r²SCAN gives the (001) face of BaNi₂Ge₂ (I4/mmm) (without spin polarization) a work function of 1.29 eV.
r²SCAN gives the (001) face of Li₂SrPbO₄ (I4̄2m) an ionization potential of 5.33 eV.
r²SCAN+rVV10 predicts that CaIn2P2 (P63/mmc) has a volume of 24.5 Å³/atom. Measurements on it find a volume of 24.39 Å³/atom (90 K, diffraction).
r²SCAN predicts that the (100) face of trirutile Bi₂MgO₆ has a surface energy of 1.15 J/m2.
r²SCAN+U gives the (101) face of BaMn₂V₂O₈ (I4₁/acd) an ionization potential of 5.58 eV.
r²SCAN+rVV10 gives AgAl3As2Se2 (P-4m2) a formation energy of -0.64 eV/atom.
r²SCAN predicts that the (112̄1) face of Mn₃N (P6₃22) has an adsorption energy of H by r2SCAN of -0.741 eV, an adsorption energy of CO by r2SCAN of -1.65 eV and an adsorption energy of H less that of CO by r2SCAN of 0.91 eV.
r²SCAN+rVV10 predicts that NaTmS₂ (R3̄m) (remark: 4f moments left out) has a magnetic moment of 0.00 μB/atom.